Relaxed structures from a DFT study of Sr on Cd's site in CdS (F-43m)

They can include metastable forms and reference structures, such as a clean host or a free molecule. Learned potentials proposed many of the starting structures, and made any amorphous part.

A periodic cell (Cd26S27Sr), relaxed in r2SCAN:
54
Lattice="-8.8163 0 8.8163 0 8.8163 8.8163 -8.8163 8.8163 0" pbc="T T T"
Cd -5.878 2.95 2.939
Cd -2.927 5.868 2.942
Cd -2.982 0.007 2.979
Cd -8.82 5.842 2.985
Cd -5.858 8.797 2.957
Cd -8.818 11.765 2.959
S -4.4 4.397 4.416
S -7.345 7.328 4.417
S -10.282 10.269 4.413
Cd -5.838 0.006 5.835
Cd -8.815 2.972 5.842
Cd -2.993 8.803 5.827
Cd -11.755 5.883 5.878
Cd -5.876 5.868 5.887
Cd -8.812 8.81 5.886
Cd -11.747 11.747 5.883
Cd -5.881 11.746 5.878
S -7.344 4.39 7.349
S -13.216 10.268 7.348
S -10.286 13.222 7.347
S -10.28 7.331 7.351
S -4.41 7.332 7.353
S -7.348 10.277 7.355
Cd -14.648 5.842 8.813
Cd -2.994 5.825 8.82
Cd -8.812 5.867 8.82
Cd -11.743 8.81 8.82
Cd -5.877 8.816 8.818
Cd -14.669 11.763 8.814
Cd -8.813 11.767 8.819
Cd -2.975 11.788 8.817
Sr -8.848 17.568 8.786
S -10.284 4.391 10.287
S -13.214 7.328 10.288
S -7.35 7.341 10.284
S -10.276 10.279 10.285
S -4.41 10.282 10.291
S -13.241 13.196 10.303
S -7.343 13.23 10.29
S -16.059 10.376 10.387
S -10.447 16.007 10.436
Cd -5.887 5.879 11.746
Cd -8.814 8.817 11.757
Cd -11.755 11.745 11.752
S -10.28 7.335 13.226
S -13.241 10.288 13.209
S -7.342 10.283 13.224
S -16.147 13.197 13.208
S -10.309 13.21 13.225
S -13.228 16.136 13.221
Cd -8.813 5.826 14.639
S -10.437 10.417 16.012
S -16.013 16.007 16.004
S -13.224 13.211 16.14

A periodic cell (Cd26S27Sr, charge +2), relaxed in r2SCAN with forces of up to 0.17 eV/Å left:
54
Lattice="-8.8163 0 8.8163 0 8.8163 8.8163 -8.8163 8.8163 0" pbc="T T T"
Cd -2.97 3.168 0.22
Cd -0.181 2.878 2.745
Cd -5.788 2.998 3.027
Cd -11.771 8.785 3.017
Cd -5.731 8.481 3.084
S -10.301 10.317 4.405
S -4.337 4.526 4.478
S -7.389 7.336 4.47
Cd -3.286 8.582 5.532
Cd -8.596 3.167 5.848
Cd -11.757 5.889 5.874
Cd -14.616 8.786 5.862
Cd -8.841 8.902 5.9
Cd -5.915 11.729 5.924
Cd -11.707 11.827 5.925
Cd -5.736 6.032 5.961
S -10.324 7.401 7.308
S -13.226 10.317 7.331
S -7.273 4.669 7.362
S -7.335 10.272 7.401
S -10.232 13.322 7.403
S -4.202 7.421 7.525
S -9.706 1.992 7.928
Sr -0.829 7.967 7.989
Cd -6.07 2.877 8.634
Cd -8.81 6.081 8.823
Cd -11.732 8.902 8.791
Cd -5.796 14.59 8.82
Cd -5.829 8.917 8.911
Cd -8.774 11.802 8.859
Cd -11.908 14.404 9.053
S -8.253 1.54 9.378
S -13.163 7.337 10.242
S -7.289 7.409 10.343
S -10.232 10.271 10.296
S -13.445 12.937 10.32
S -7.282 13.217 10.349
S -10.271 4.67 10.359
S -4.326 10.337 10.364
S -10.467 15.904 10.503
Cd -11.707 11.729 11.716
Cd -14.708 14.648 11.742
Cd -8.723 8.916 11.804
Cd -8.81 14.589 11.836
Cd -11.673 6.033 11.893
S -16.13 12.939 13.005
S -13.32 10.293 13.127
S -13.246 16.087 13.204
S -7.268 10.337 13.305
S -10.323 13.127 13.289
S -10.11 7.422 13.431
Cd -17.399 14.405 14.542
S -15.947 15.906 15.982
S -13.16 13.128 16.125

A periodic cell (Cd63S64Sr), relaxed in r2SCAN:
128
Lattice="-11.755 0 11.755 0 11.755 11.755 -11.755 11.755 0" pbc="T T T"
Cd -5.878 5.88 0.017
Cd -5.882 2.947 2.939
Cd -8.819 5.887 2.936
Cd -2.94 5.879 2.938
Cd -5.876 8.816 2.939
Cd -2.998 0.002 2.994
Cd 0 2.977 2.975
Cd -8.778 11.755 2.976
S -4.408 4.409 4.409
S -7.346 7.347 4.409
S -10.286 10.28 4.406
S -13.23 13.225 4.406
Cd -5.879 0.024 5.877
Cd -8.816 2.947 5.874
Cd -2.94 2.943 5.879
Cd -11.738 5.879 5.878
Cd -5.877 5.881 5.878
Cd -0.02 5.868 5.865
Cd -14.7 8.817 5.881
Cd -8.817 8.816 5.879
Cd -5.889 11.735 5.866
Cd -11.758 11.756 5.874
Cd -8.819 14.693 5.877
S -7.346 4.409 7.347
S -4.408 7.348 7.348
S -13.224 10.284 7.345
S -10.29 13.221 7.346
S -10.282 7.348 7.351
S -7.353 10.28 7.351
S -16.159 13.229 7.351
S -13.229 16.16 7.352
Cd -8.761 0.002 8.758
Cd -5.875 2.943 8.815
Cd -8.817 5.878 8.815
Cd -2.938 5.882 8.817
Cd -17.629 8.817 8.81
Cd -11.758 8.817 8.817
Cd -5.881 8.817 8.816
Cd -14.693 11.755 8.817
Cd -8.819 11.758 8.818
Cd -11.754 14.697 8.818
Cd -5.886 14.696 8.812
Cd -8.816 17.628 8.811
S -10.285 4.402 10.281
S -13.224 7.341 10.286
S -7.353 7.348 10.281
S -16.164 10.284 10.286
S -10.287 10.284 10.286
S -4.407 10.284 10.283
S -19.103 13.225 10.28
S -13.224 13.224 10.286
S -7.348 13.223 10.289
S -16.158 16.16 10.281
S -10.29 16.169 10.288
S -13.228 19.113 10.283
Cd -5.89 5.868 11.735
Sr -0.026 11.713 11.73
Cd -8.779 2.976 11.755
Cd -11.756 5.872 11.754
Cd -14.693 8.817 11.752
Cd -8.819 8.819 11.757
Cd -3.005 8.758 11.762
Cd -17.635 11.756 11.753
Cd -11.756 11.757 11.754
Cd -5.875 11.76 11.756
Cd -14.692 14.697 11.756
Cd -8.82 14.698 11.753
Cd -11.756 17.647 11.755
S -13.23 4.402 13.225
S -16.159 7.348 13.228
S -10.289 7.343 13.221
S -19.104 10.28 13.224
S -13.224 10.284 13.223
S -7.347 10.288 13.222
S -16.163 13.221 13.221
S -10.287 13.225 13.223
S -4.407 13.23 13.227
S -19.083 16.18 13.233
S -13.222 16.169 13.221
S -7.354 16.164 13.229
S -16.207 19.06 13.237
S -10.285 19.115 13.225
S -21.922 13.341 13.343
S -13.39 21.884 13.381
Cd -8.818 5.879 14.692
Cd -11.754 8.819 14.692
Cd -5.887 8.816 14.695
Cd -14.692 11.758 14.692
Cd -8.818 11.758 14.692
Cd -17.633 14.693 14.692
Cd -11.757 14.698 14.691
Cd -14.7 17.628 14.695
Cd -11.766 20.522 14.751
S -13.229 7.349 16.158
S -16.159 10.28 16.158
S -10.289 10.288 16.164
S -19.083 13.231 16.182
S -13.222 13.223 16.163
S -7.352 13.232 16.159
S -22.033 16.18 16.181
S -16.169 16.159 16.16
S -10.281 16.164 16.156
S -19.105 19.096 16.16
S -13.243 19.066 16.197
S -16.201 22.027 16.195
Cd -14.694 8.817 17.63
Cd -8.815 8.816 17.624
Cd -11.755 11.76 17.636
Cd -14.699 14.696 17.625
Cd -17.636 17.632 17.63
S -13.228 10.284 19.104
S -16.205 13.236 19.06
S -10.283 13.23 19.104
S -19.106 16.159 19.096
S -13.242 16.193 19.067
S -22.029 19.06 19.058
S -16.167 19.099 19.098
S -19.07 22.027 19.065
Cd -11.748 8.759 20.506
Cd -14.757 11.762 20.51
Cd -11.763 14.748 20.518
Cd -14.699 17.639 20.567
S -13.379 13.371 21.887
S -21.885 21.885 21.877
S -16.199 16.193 22.023
S -19.069 19.066 22.023
Cd -14.748 14.749 23.503
Cd -20.515 20.522 23.5

A periodic cell (Cd63S64Sr, charge +2), relaxed in r2SCAN:
128
Lattice="-11.755 0 11.755 0 11.755 11.755 -11.755 11.755 0" pbc="T T T"
Cd -3.035 3.199 0.193
Cd -5.887 2.972 2.962
Cd -8.783 5.888 2.97
Cd -3.034 6.064 3.041
Cd -8.584 11.366 3.171
S -13.27 13.242 4.335
S -4.428 4.466 4.419
S -7.342 7.418 4.412
S -10.382 10.261 4.416
Cd -0.054 5.731 5.713
Cd -8.933 14.696 5.823
Cd -8.792 2.972 5.867
Cd -2.969 2.951 5.854
Cd -5.861 5.961 5.893
Cd -8.828 8.85 5.907
Cd -11.826 11.819 5.86
S -7.335 4.466 7.327
S -10.329 7.404 7.314
S -13.284 10.306 7.279
S -16.2 13.238 7.309
S -10.329 13.229 7.333
S -13.26 16.177 7.33
S -4.383 7.441 7.371
S -7.32 10.333 7.354
Cd -3.47 11.436 8.285
Cd -11.561 3.199 8.72
Cd -8.713 6.065 8.721
Cd -5.899 2.951 8.785
Cd -2.938 5.921 8.816
Cd -11.8 8.89 8.77
Cd -14.739 11.761 8.77
Cd -8.845 11.781 8.802
Cd -11.794 14.711 8.809
Cd -5.97 14.731 8.847
Cd -8.799 17.564 8.772
Cd -5.848 8.886 8.867
S -10.237 4.704 10.215
S -13.293 7.428 10.216
S -16.23 10.306 10.226
S -19.174 13.242 10.239
S -13.265 13.224 10.244
S -16.179 16.178 10.25
S -7.312 7.442 10.309
S -10.319 10.318 10.256
S -7.377 13.23 10.296
S -10.312 16.172 10.268
S -13.222 19.194 10.287
S -4.265 10.34 10.379
S -12.686 2.056 10.823
Sr -0.985 10.943 10.77
Cd -9.038 2.938 11.538
Cd -6.041 5.731 11.7
Cd -11.803 6.039 11.706
Cd -14.739 8.891 11.709
Cd -8.843 8.895 11.745
Cd -17.65 11.819 11.683
Cd -11.784 11.795 11.725
Cd -14.7 14.711 11.715
Cd -11.765 17.65 11.744
Cd -5.878 17.626 11.749
Cd -8.806 20.462 11.713
Cd -5.877 11.835 11.777
Cd -8.848 14.73 11.767
Cd -14.859 20.292 11.959
S -11.235 1.601 12.274
S -19.093 10.261 13.127
S -19.3 16.016 13.132
S -16.196 7.404 13.18
S -10.3 7.424 13.209
S -13.253 10.318 13.19
S -7.338 10.329 13.207
S -16.176 13.229 13.18
S -10.301 13.231 13.208
S -4.382 13.267 13.241
S -13.241 16.173 13.197
S -7.345 16.172 13.224
S -10.274 19.073 13.235
S -13.295 4.704 13.273
S -16.378 18.896 13.283
S -13.408 21.837 13.35
Cd -11.971 2.938 14.471
Cd -8.9 5.843 14.609
Cd -17.686 14.696 14.576
Cd -17.603 8.85 14.681
Cd -5.963 8.799 14.693
Cd -11.765 8.895 14.666
Cd -14.707 11.781 14.664
Cd -8.823 11.785 14.685
Cd -11.741 14.73 14.66
Cd -14.737 17.564 14.711
Cd -11.795 20.462 14.704
Cd -14.761 23.459 14.723
S -22.132 16.016 15.964
S -19.205 13.248 16.06
S -13.213 13.23 16.132
S -16.246 16.097 16.125
S -19.17 19.021 16.094
S -13.2 7.441 16.197
S -16.155 10.334 16.189
S -10.302 10.33 16.171
S -7.353 13.243 16.156
S -10.284 16.173 16.164
S -13.28 19.029 16.177
S -16.24 21.996 16.155
Cd -8.817 8.8 17.546
Cd -17.729 11.821 17.535
Cd -14.662 14.73 17.539
Cd -11.732 11.835 17.632
Cd -5.899 11.755 17.61
Cd -17.678 17.615 17.586
Cd -11.76 17.626 17.631
Cd -14.738 20.549 17.599
Cd -14.643 8.885 17.66
S -21.981 18.896 18.887
S -16.274 13.34 18.99
S -19.139 16.097 19.018
S -19.109 21.996 19.025
S -10.268 13.268 19.127
S -13.264 16.16 19.093
S -16.214 19.071 19.05
S -13.131 10.34 19.243
Cd -23.305 20.292 20.405
Cd -14.725 17.674 20.538
Cd -17.665 20.549 20.526
Cd -20.541 23.459 20.503
S -21.915 21.838 21.856
S -16.171 16.16 22
S -19.088 19.029 21.984

A periodic cell (Cd26S27Sr, charge +2), relaxed in HSE06 with forces of up to 0.14 eV/Å left:
54
Lattice="-8.8163 0 8.8163 0 8.8163 8.8163 -8.8163 8.8163 0" pbc="T T T"
Cd -2.974 3.164 0.219
Cd -0.183 2.893 2.77
Cd -5.788 3 3.028
Cd -11.771 8.778 3.014
Cd -5.737 8.471 3.08
S -10.305 10.31 4.409
S -4.34 4.532 4.476
S -7.384 7.336 4.469
Cd -3.293 8.583 5.525
Cd -8.597 3.164 5.843
Cd -11.754 5.881 5.877
Cd -14.62 8.778 5.861
Cd -8.839 8.898 5.902
Cd -5.908 11.726 5.927
Cd -11.715 11.826 5.917
Cd -5.752 6.019 5.962
S -10.321 7.399 7.311
S -13.224 10.31 7.327
S -7.287 4.653 7.365
S -7.334 10.275 7.398
S -10.23 13.298 7.404
S -4.214 7.43 7.508
S -9.701 2.001 7.933
Sr -0.812 7.94 8.006
Cd -6.045 2.893 8.632
Cd -8.809 6.082 8.823
Cd -11.73 8.898 8.792
Cd -5.805 14.595 8.823
Cd -5.831 8.925 8.914
Cd -8.765 11.795 8.866
Cd -11.903 14.412 9.034
S -8.246 1.588 9.385
S -13.165 7.336 10.247
S -10.267 4.653 10.345
S -7.291 7.414 10.342
S -10.233 10.275 10.298
S -13.418 12.961 10.318
S -4.327 10.34 10.369
S -7.28 13.215 10.351
S -10.479 15.89 10.501
Cd -11.704 11.725 11.725
Cd -14.708 14.654 11.742
Cd -8.719 8.924 11.802
Cd -8.806 14.595 11.828
Cd -11.672 6.02 11.879
S -16.133 12.962 13.031
S -13.327 10.278 13.122
S -13.242 16.081 13.207
S -7.264 10.34 13.305
S -10.312 13.135 13.281
S -10.125 7.43 13.419
Cd -17.416 14.412 14.547
S -15.95 15.893 15.971
S -13.167 13.135 16.135

A periodic cell (Cd26S27Sr), relaxed in HSE06:
54
Lattice="-8.8163 0 8.8163 0 8.8163 8.8163 -8.8163 8.8163 0" pbc="T T T"
Cd -5.878 2.95 2.939
Cd -2.927 5.868 2.942
Cd -2.982 0.007 2.979
Cd -8.82 5.842 2.985
Cd -5.858 8.797 2.957
Cd -8.818 11.765 2.959
S -4.4 4.397 4.416
S -7.345 7.328 4.417
S -10.282 10.269 4.413
Cd -5.838 0.006 5.835
Cd -8.815 2.972 5.842
Cd -2.993 8.803 5.827
Cd -11.755 5.883 5.878
Cd -5.876 5.868 5.887
Cd -8.812 8.81 5.886
Cd -11.747 11.747 5.883
Cd -5.881 11.746 5.878
S -7.344 4.39 7.349
S -13.216 10.268 7.348
S -10.286 13.222 7.347
S -10.28 7.331 7.351
S -4.41 7.332 7.353
S -7.348 10.277 7.355
Cd -14.648 5.842 8.813
Cd -2.994 5.825 8.82
Cd -8.812 5.867 8.82
Cd -11.743 8.81 8.82
Cd -5.877 8.816 8.818
Cd -14.669 11.763 8.814
Cd -8.813 11.767 8.819
Cd -2.975 11.788 8.817
Sr -8.848 17.568 8.786
S -10.284 4.391 10.287
S -13.214 7.328 10.288
S -7.35 7.341 10.284
S -10.276 10.279 10.285
S -4.41 10.282 10.291
S -13.241 13.196 10.303
S -7.343 13.23 10.29
S -16.059 10.376 10.387
S -10.447 16.007 10.436
Cd -5.887 5.879 11.746
Cd -8.814 8.817 11.757
Cd -11.755 11.745 11.752
S -10.28 7.335 13.226
S -13.241 10.288 13.209
S -7.342 10.283 13.224
S -16.147 13.197 13.208
S -10.309 13.21 13.225
S -13.228 16.136 13.221
Cd -8.813 5.826 14.639
S -10.437 10.417 16.012
S -16.013 16.007 16.004
S -13.224 13.211 16.14

A periodic cell (Cd26S27Sr, charge +2), relaxed in DD-RSH-CAM with forces of up to 0.14 eV/Å left:
54
Lattice="-8.8163 0 8.8163 0 8.8163 8.8163 -8.8163 8.8163 0" pbc="T T T"
Cd -2.969 3.161 0.218
Cd -0.181 2.887 2.765
Cd -5.787 2.999 3.029
Cd -11.767 8.776 3.011
Cd -5.754 8.487 3.062
S -10.305 10.313 4.409
S -4.339 4.537 4.477
S -7.38 7.336 4.47
Cd -3.286 8.599 5.531
Cd -8.598 3.16 5.847
Cd -11.754 5.881 5.877
Cd -14.623 8.776 5.865
Cd -8.838 8.896 5.901
Cd -5.907 11.724 5.925
Cd -11.713 11.83 5.919
Cd -5.749 6.021 5.97
S -10.322 7.401 7.31
S -13.223 10.313 7.327
S -7.287 4.652 7.368
S -7.334 10.275 7.399
S -10.229 13.309 7.405
S -4.201 7.434 7.511
S -9.7 1.988 7.934
Sr -0.811 7.94 8.008
Cd -6.051 2.887 8.635
Cd -8.809 6.082 8.823
Cd -11.731 8.897 8.793
Cd -5.806 14.598 8.822
Cd -5.828 8.921 8.912
Cd -8.767 11.797 8.864
Cd -11.908 14.408 9.036
S -8.252 1.572 9.378
S -10.264 4.652 10.346
S -13.165 7.336 10.25
S -7.29 7.416 10.342
S -10.233 10.275 10.298
S -13.425 12.954 10.321
S -4.326 10.339 10.368
S -7.28 13.216 10.351
S -10.473 15.895 10.487
Cd -11.706 11.723 11.726
Cd -14.709 14.652 11.741
Cd -8.721 8.921 11.805
Cd -8.807 14.598 11.827
Cd -11.664 6.022 11.882
S -16.13 12.955 13.025
S -13.334 10.279 13.115
S -13.242 16.083 13.207
S -7.264 10.339 13.306
S -10.312 13.134 13.282
S -10.122 7.434 13.432
Cd -17.415 14.409 14.543
S -15.965 15.897 15.977
S -13.166 13.134 16.136

A periodic cell (Cd26S27Sr), relaxed in DD-RSH-CAM with forces of up to 0.15 eV/Å left:
54
Lattice="-8.8163 0 8.8163 0 8.8163 8.8163 -8.8163 8.8163 0" pbc="T T T"
Cd -5.878 2.948 2.938
Cd -2.935 5.87 2.941
Cd -2.977 0.006 2.974
Cd -8.819 5.843 2.981
Cd -5.859 8.801 2.957
Cd -8.82 11.763 2.955
S -4.402 4.396 4.413
S -7.344 7.33 4.412
S -10.286 10.273 4.412
Cd -5.842 0.006 5.84
Cd -2.982 8.809 5.836
Cd -5.876 5.87 5.88
Cd -8.814 8.812 5.881
Cd -5.878 11.746 5.874
Cd -11.749 11.752 5.883
S -7.343 4.392 7.345
S -10.282 7.332 7.35
S -4.409 7.335 7.347
S -13.218 10.273 7.346
S -10.284 13.222 7.349
S -7.348 10.277 7.352
Cd -14.651 5.844 8.814
Cd -2.989 5.83 8.818
Cd -8.815 5.865 8.817
Cd -11.75 8.811 8.818
Cd -5.875 8.818 8.82
Sr -0.032 8.757 8.785
Cd -14.674 11.763 8.811
Cd -8.813 11.763 8.82
Cd -2.968 11.781 8.816
S -10.288 4.393 10.289
S -13.219 7.331 10.289
S -7.349 7.337 10.285
S -10.281 10.277 10.286
S -4.408 10.284 10.291
S -13.238 13.196 10.297
S -7.344 13.229 10.288
S -16.069 10.364 10.378
S -10.431 16.017 10.422
Cd -5.882 5.873 11.751
Cd -8.813 8.819 11.759
Cd -11.758 11.746 11.755
S -10.286 7.336 13.225
S -13.236 10.28 13.212
S -7.341 10.284 13.226
S -16.153 13.197 13.211
S -10.303 13.208 13.226
S -13.227 16.139 13.222
Cd -8.815 5.831 14.645
Cd -8.817 11.781 14.666
Cd -11.756 14.693 14.693
S -10.414 10.393 16.037
S -16.026 16.017 16.02
S -13.223 13.208 16.146
